DFT-r2SCAN gives CdPbSnTe$_{4}$ [No. 160] a density of states within about 0.2 eV of the Fermi level of 0.534 states/eV per atom.
optB88-vdW predicts that inverse perovskite InLa$_{3}$N ((001) plane strained biaxially by -2%) (remark: doubtful: the pseudopotential, basis or grid may have caused an error) has a lowest optical phonon at the zone centre (negative if imaginary) of 80.92 cm⁻¹.
DFT (LDA) predicts that ReSTe [No. 186] (remark: without LO-TO splitting) has a highest zone-center phonon frequency of 387 cm⁻¹.
DFT-PBE gives Cs2Ge2Br3I3 [Pmmm] (at 1.5 GPa) a lattice constant a of 5.462 Å, a lattice constant b of 5.752 Å, a lattice constant c of 11.78 Å, a density of 4.629 g/cm³ and a mean distance to the nearest neighbour of 3.039 Å.
DFT-PBE predicts that PbFCl-type OSZr ((001) plane strained biaxially by -0.75%) (remark: without LO-TO splitting) has a highest zone-center phonon frequency of 560 cm⁻¹.
PET-OMAD-S (machine-learned potential) predicts that Ca3CdO4 [Cmmm] (-1% uniaxial strain along [100]) has an energy relative to the unstrained cell of 0.670 meV/atom and a uniaxial stress, positive in tension of -1.621 GPa.
LAK gives NbO$_{8}$SnZr$_{2}$ [No. 38] (remark: doubtful) a density of states within about 0.4 eV of the Fermi level of 0.227 states/eV per atom.
DFT-PBE gives AuSbSn$_{8}$ [No. 21] (ε$_{biax}$ = +4.5% in the (100) plane, all other strains zero) a mean in-plane stress, positive in tension of 3.361 GPa.
RPBE predicts that AlAs$_{4}$Ga$_{6}$P$_{3}$ [No. 160] ((0001) plane strained biaxially by +2%) has a hole mass (harmonic mean over directions) of 0.176 m_e.
DFT-PBE predicts that hcp Mg (P = 6 GPa) (remark: doubtful) has a density of states within about 0.2 eV of the Fermi level of 0.329 states/eV per atom.
optB88-vdW gives Al$_{2}$Ga$_{5}$Ge [No. 156] a density of states within about 0.2 eV of the Fermi level of 0.315 states/eV per atom.
rSCAN predicts that O$_{4}$VW [No. 71] has a density of states within about 0.4 eV of the Fermi level of 0.368 states/eV per atom, a spin polarisation near the Fermi level of 2.20 % and a largest spin moment on one atom of 1.513 μB.
DFT-PBEsol predicts that ordered NaTa$_{0.5}$Nb$_{0.5}$O$_{3}$ [No. 225] (uniaxial strain ε = +1% along [110]) has a volume of 12.3 Å³ per atom.
PW91 gives rock-salt AgBr [Fm-3m] (-0.5% biaxial strain in the (111) plane) a volume of 24.7 Å³ per atom. When unstrained AgBr (Fm-3m) is measured, the volume is 24.04 Å³/atom (diffraction).
GFN1-xTB (tight binding) gives Ti3NbN4 [R-3m] a volume of 8.4 Å³ per atom.
PET-MAD-S 1.6 (machine-learned potential) gives Heusler AlNbRu$_{2}$ a shear modulus (Hill average) of 113.5 GPa, a Young's modulus (Hill average) of 288.8 GPa, an elastic constant C11 of 384.1 GPa, an elastic constant C12 of 124.5 GPa, an elastic constant C44 of 103.8 GPa and a Poisson's ratio (Hill average) of 0.272.
PBE+U predicts that AlCuEuF$_{6}$ [No. 163] has a lattice constant a of 5.474 Å and a lattice constant c of 10.10 Å.
DFT-PBEsol predicts that BGa$_{3}$N$_{8}$Sb$_{4}$ [No. 6] (remark: doubtful: it includes the strain energy of another functional's geometry) has a formation energy of -0.01 eV per atom.
DFT-PBEsol gives ordered Hf$_{0.5}$Zr$_{0.25}$Ti$_{0.25}$O$_{2}$ [No. 65] ((010) plane strained biaxially by +2.4%) a theoretical smallest direct gap of 2.467 eV.
vdW-DF-cx gives CaCl2-type CaBr2 [Pnnm] (+1.2% biaxial strain in the (100) plane) a hole mass (harmonic mean over directions) of 0.853 m_e, an energy relative to the unstrained cell of 0.876 meV/atom and a mean in-plane stress, positive in tension of 0.354 GPa.
DFT-PBEsol predicts that a sheet of GeSe (+1.5% biaxial strain in its plane) has an ionization potential of 4.84 eV.
DFT-PBEsol predicts that β-Sn3N4 [P63/m] has a volume of 17.0 Å³ per atom.
DFT-PBEsol gives CdNb$_{2}$Se$_{7}$Zn [No. 5] a formation energy of -0.41 eV per atom.
rSCAN predicts that BaAlSiH [P3m1] (+1% biaxial strain in the (0001) plane, other dimensions held) has a mean electron effective mass of 0.32 electron masses.